At the DFT (r2SCAN) level, Li₂PtAu (I4/mmm) shows a resistivity at 300 K of 4.0 μΩ cm.
According to r2SCAN+rVV10, cesium tin trichloride (R-3c) has a net magnetic moment of 0.00 μB per atom.
At the DFT (r2SCAN) level, Pt₂CuZn (Fm-3m) shows a bulk modulus of 209 GPa.
According to r2SCAN+rVV10, mercuric iodate (P2₁) has a formation energy of -0.37 eV per atom.
At the HSE06+D3 level, Li₆NI₃ (R-3) shows a volume of 19.6 Å³ per atom.
At the DFT-PBEsol level, SrAu₂Si₂ (I4/mmm) shows a density of 9.21 g/cm³ and a states at Fermi level of 0.31 per eV per atom.
According to r2SCAN+rVV10, In₃Ta₃O₆(BO₃)₂ (P31m) has a volume of 13.3 Å³ per atom.
According to DFT (r2SCAN), BaTb₂NiO₅ (Immm) (remark: 4f moments left out) has a largest atomic moment of 1.53 μB, a magnetisation of 0.00 T and a lead of parallel spins over the best other order of -87 meV per magnetic atom.
At the DFT (r2SCAN) level, Tc₃SnAs₆ (Cmce) shows an electronic permittivity of 25.31.
At the DFT (r2SCAN) level, Li₂MgCd (F-43m) shows a density of 3.25 g/cm³, an energy above competing phases of -2 meV/atom, a cohesive energy of 1.67 eV/atom and a states at Fermi level of 0.35 per eV per atom.
According to DFT-PBEsol, YNb₂Rh₂ (I4/mmm) has a formation energy of -0.44 eV per atom.
At the DFT (r2SCAN) level, TiSnO₄ (Cmm2) shows a net magnetic moment of 0.00 μB per atom.
At the DFT-PBEsol level, PtGa (P2₁3) shows a resistivity at 300 K of a square wire 8 nm wide of 63.7 μΩ cm.
At the DFT (r2SCAN) level, VMoO5(OH) (P1) shows a net magnetic moment of 0.00 μB per atom.
At the hybrid DFT (HSE06) level, Na₃H₃TeSe₂ (P3m1) shows a theoretical least direct gap of 2.94 eV.
At the hybrid DFT (HSE06) level, La₃(B₃O₆)(BH₄)₂(BO₃)(OH) (Pm) shows a theoretical least direct gap of 5.00 eV, a density of 2.93 g/cm³ and an energy above competing phases of 120 meV/atom.
According to DFT (r2SCAN), Pd₄AuTl₂Se₂ (P4/mmm) has a phonon-limited resistivity at 300 K along the best direction of 51.57 μΩ cm, a ratio of the highest to the lowest resistivity by direction of 2.16, a phonon-limited resistivity at 77 K by Ziman's formula in r2SCAN of 12.91 μΩ cm, a rise of the phonon-limited resistivity with temperature at 300 K in r2SCAN of 0.346 % per K, a Drude lifetime of the electrons at 300 K in r2SCAN of 9.5 fs and a plasma energy in r2SCAN of 2.86 eV.
At the r2SCAN+rVV10 level, TiGePo (I4/mmm) shows a volume of 22.8 Å³ per atom.
At the DFT (r2SCAN) level, AcCdSb (P6₃/mmc) shows a width of the hyperbolic range of photon energy of 0.00 eV, a chroma C* of 8, a lightness L* of 74, a redness a* of 7, a yellowness b* of 4 and a least plasma energy over polarisations of 2.67 eV.
As measured, PbCd2O4 (amorphous) has an optical gap of 1.8 eV. According to DFT (r2SCAN), PbCd₂O₄ (Pbam) has a theoretical band gap of 0.29 eV.
According to DFT (r2SCAN), cubic perovskite cesium calcium iodide has a formation energy of -1.84 eV per atom.
Experimentally, MnF2 (P42/mnm) has a volume of 13.11 Å³/atom (diffraction). According to r2SCAN+U, MnF2 (P42/nmc) has a volume of 11.7 Å³ per atom.
Measurements on IrSn4 (I41/acd) find a volume of 22.66 Å³/atom (diffraction). According to PBEsol, at 300 K with vibrations, α-IrSn₄ has a volume at 300 K with vibrations by PBEsol of 23.12 Å³ per atom.
At the DFT (r2SCAN) level, SrRh4Ga6 (P-6m2) shows a density of 8.32 g/cm³, an energy above competing phases of 108 meV/atom, a cohesive energy of 4.28 eV/atom and a states at Fermi level of 0.47 per eV per atom.